According to DFT (r2SCAN), LaPdSb (space group P63mc) has an average volume per atom of 25.5 Å^3/atom.
According to hybrid DFT (HSE06), double perovskite Ca₂AlTaO₆ has an average volume per atom of 11.1 Å^3/atom.
At the DFT (r2SCAN) level, BaPdF4 (space group I4/mcm) shows an average volume per atom of 17.3 Å^3/atom.
According to r2SCAN+rVV10, Ho5V2O12 (space group C2/m) has an average volume per atom of 12.4 Å^3/atom.
In the lab, Y4Mo4O11 (Pbam) shows a volume of 12.54 Å³/atom (293 K, diffraction). According to r2SCAN+U, Y₄Mo₄O₁₁ (space group Pbam, orthorhombic) has an average volume per atom of 13.2 Å^3/atom.
At the DFT (r2SCAN) level, Ba4Cu40P16N (space group P1) (no spin) shows an average volume per atom of 14.2 Å^3/atom.
According to DFT (r2SCAN), cubic trimagnesium dinitride has an average volume per atom of 12.2 Å^3/atom.
At the DFT (PBEsol) level, Sc4C2As (space group Cmcm) shows an average volume per atom of 15.7 Å^3/atom.
In experiments on As2O3 (P21/c), the volume is 15.41 Å³/atom (diffraction). At the r2SCAN+rVV10 level, diarsenic trioxide (As₂O₃) (space group P2₁, monoclinic) shows an average volume per atom of 15.9 Å^3/atom.
According to r2SCAN+rVV10, Pb2Sn2P3 (space group R-3m) has an average volume per atom of 24.2 Å^3/atom.
At the r2SCANh level, La₁₆FeO₁₆Se₃S₈ (space group Cm, monoclinic) shows an average volume per atom of 20.6 Å^3/atom.
Experimentally, NbO (Pm-3m) has a volume of 12.44 Å³/atom (diffraction). According to DFT (r2SCAN), niobium(II) oxide (NbO) (space group Pm-3m, cubic) has an average volume per atom of 12.5 Å^3/atom.
At the r2SCANh level, LaBi17Sc6O36 (space group P1) shows an average volume per atom of 16.1 Å^3/atom.
Experiment gives MgB2 (P6/mmm) a volume of 9.68 Å³/atom (diffraction). At the DFT (r2SCAN) level, hexagonal magnesium diboride shows an average volume per atom of 9.6 Å^3/atom.
At the DFT (r2SCAN) level, cadmium germanium nitride (CdGeN₂) (space group I-42d, tetragonal) shows an average volume per atom of 13.1 Å^3/atom.
At the DFT (r2SCAN) level, Ti₁₆O (space group P-3m1, trigonal) (NSP calculation) shows an average volume per atom of 16.5 Å^3/atom.
According to r2SCAN+rVV10, Cs₂(NO₂)(NO₃) (space group Ima2, orthorhombic) has an average volume per atom of 18.4 Å^3/atom.
At the r2SCAN+rVV10 level, CaPr₂Te₄ (space group I-42d, tetragonal) shows an average volume per atom of 31.5 Å^3/atom.
At the r2SCAN+rVV10 level, copper germanium telluride (Cu₂GeTe₃) (space group Cc, monoclinic) shows an average volume per atom of 26.4 Å^3/atom.
According to DFT (r2SCAN), MgPd₇Si₂ (space group I4/mmm, tetragonal) has an average volume per atom of 15.2 Å^3/atom.
At the DFT (r2SCAN) level, Ba₂Ir₂O₇ (space group Imm2, orthorhombic) shows an average volume per atom of 13.8 Å^3/atom.
At the DFT (r2SCAN) level, Ca₇Sc₁₆RhSe₃₂ (space group C2/m, monoclinic) shows an average volume per atom of 25.0 Å^3/atom.
According to r2SCANh, Cu₁₆MgCd₇Sn₈S₃₂ (space group I-42m, tetragonal) has an average volume per atom of 21.1 Å^3/atom.
According to r2SCAN+rVV10, BaVN₂ (space group P4/nmm, tetragonal) (NSP calculation) has an average volume per atom of 15.0 Å^3/atom.
According to DFT (r2SCAN), Ti₄MoGe₃ (space group I4/mcm, tetragonal) has an average volume per atom of 15.7 Å^3/atom.
At the r2SCAN+rVV10 level, Sb₂Se (space group P-3m1, trigonal) shows an average volume per atom of 29.1 Å^3/atom.
Experiment gives TiSb (P63/mmc) a volume of 22.91 Å³/atom (diffraction). According to DFT (r2SCAN), titanium monoantimonide (TiSb) (space group Fm-3m, cubic) has an average volume per atom of 22.1 Å^3/atom.
In experiments on PrOs2 (Fd-3m), the volume is 18.75 Å³/atom (diffraction). At the DFT (r2SCAN) level, MgZn2-type PrOs₂ shows an average volume per atom of 19.0 Å^3/atom.
At the r2SCAN+rVV10 level, PdB₂₆N₂₇ (space group P1, triclinic) shows an average volume per atom of 9.0 Å^3/atom.
At the DFT (r2SCAN) level, LiPd₆Pb (space group P6₃/mmc, hexagonal) shows an average volume per atom of 15.8 Å^3/atom.
At the DFT (r2SCAN) level, La₄Pt₂Bi (space group I-42d, tetragonal) shows an average volume per atom of 30.8 Å^3/atom.
According to DFT (r2SCAN), ordered HgTe₀.₈Se₀.₂ (space group R3m, rhombohedral) has an average volume per atom of 34.3 Å^3/atom.